| Crystal | Space group | System | Method | Remark | Top optical phonon [cm-1] | experimental value |
|---|---|---|---|---|---|---|
| LaRhTe | F-43m | - | DFT-r2SCAN | without LO-TO splitting | 152 | - |
| Zr2N | I41/amd | +4.5% biaxial strain in the (001) plane | DFT-r2SCAN | without LO-TO splitting | 546 | - |
| Hg4CdSeTe4 | R3m | under +3.6% shear between [11-20] and [0001] | Stillinger-Weber (force field) | without LO-TO splitting | 202 | - |
| YScZr | I4mm | - | SevenNet-l3i5 (machine-learned potential) | without LO-TO splitting | 172 | - |
| ScZrGe4 | F-43m | - | MACE-MPA-0 (machine-learned potential) | without LO-TO splitting | 220 | - |
| Co2AlSi | Fm-3m | biaxially strained by +1.6% in the (110) plane | DFT-r2SCAN | without LO-TO splitting | 378 | - |
| SnSe | P3m1 | biaxially strained by +2.4% in the (0001) plane | r2SCAN+rVV10 | without LO-TO splitting | 189 | - |
| AgSb3S6 | C2/m | - | HISS | without LO-TO splitting | 358 | - |
| Ca2CoPtN | P4/mmm | - | DFT-r2SCAN | without LO-TO splitting | 899 | - |
| CoB2O4 | C2/c | - | HISS | not the ground state; doubtful: the run may have ended in a false, metastable or unconverged electronic or spin state; without LO-TO splitting | 1201 | - |
| Nb3NiMo4 | P4/mmm | - | DFT-HSE06 | without LO-TO splitting | 259 | - |
| NaFeO6Cl | P312 | - | DFT-r2SCAN | without LO-TO splitting | 815 | - |
| RbNaZnS2 | C2/c | +1.8% shear strain between [010] and [100] | DFT-r2SCAN | without LO-TO splitting | 328 | - |
| WC-type NbN | P-6m2 | at 2.5 GPa | DFT-r2SCAN | without LO-TO splitting | 543 | - |
| ScMoB2 | Amm2 | - | SevenNet-l3i5 (machine-learned potential) | without LO-TO splitting | 705 | - |
| MgLa3O | Pm-3m | - | HSE12s | without LO-TO splitting | 321 | - |
| CuPS | Pnma | - | DFT-r2SCAN | without LO-TO splitting | 477 | - |
| Zn4InGaO7 | P63/mmc | -3.6% biaxial strain in the (11-20) plane, other dimensions held | DFT-r2SCAN | without LO-TO splitting | 715 | - |
| GaP | P42/mnm | - | DFT-r2SCAN | without LO-TO splitting | 400 | GaP (F-43m): highest zone-centre phonon = 366 cm⁻¹ (300 K, infrared reflectivity) |
| CaGaH5 | P21 | +3% biaxial strain parallel to (001), zero out-of-plane strain | DFT-HSE06 | without LO-TO splitting | 1921 | - |
| Sr4Te3 | R-3m | under uniaxial strain of +2% in the [11-20] direction | DFT-PBEsol | without LO-TO splitting | 147 | - |
| WRh2Al3 | P4/mmm | - | PET-MAD-S 1.6 (machine-learned potential) | without LO-TO splitting | 400 | - |
| Be2ZnCdS4 | Pm | - | DFT-r2SCAN | without LO-TO splitting | 573 | - |
| Rh2CuSn | P4/mmm | - | DFT-PBEsol | without LO-TO splitting | 237 | - |